KLiSe (P4/nmm): calculated and measured properties

Volume: calculated: HSE 24.41 Å³/atom; vdW-DF-cx 24.45 Å³/atom; PET-OMat-S (machine-learned potential) 24.94 Å³/atom; PBE+D4 24.09 Å³/atom; vdW-DF 25.88 Å³/atom; PET-OMat-S+D3(BJ) (machine-learned potential) 23.28 Å³/atom; GGA-PBE 24.9 Å³/atom; DFT-LDA 22.45 Å³/atom; SCAN 24.23 Å³/atom; r²SCAN+D3(BJ) 23.61 Å³/atom; GGA-PBEsol 23.8 Å³/atom; rev-vdW-DF2 24.19 Å³/atom; PET-MAD-S 1.6 (machine-learned potential) 24.44 Å³/atom; r²SCAN 24.37 Å³/atom | expt.: 24.62 Å³/atom (diffraction)
Lattice constant c: calculated: r²SCAN 7.215 Å; GGA-PBEsol 7.187 Å | expt.: 7.241 Å (diffraction)
Lattice constant a: calculated: r²SCAN 4.494 Å; GGA-PBEsol 4.458 Å | expt.: 4.517 Å (diffraction)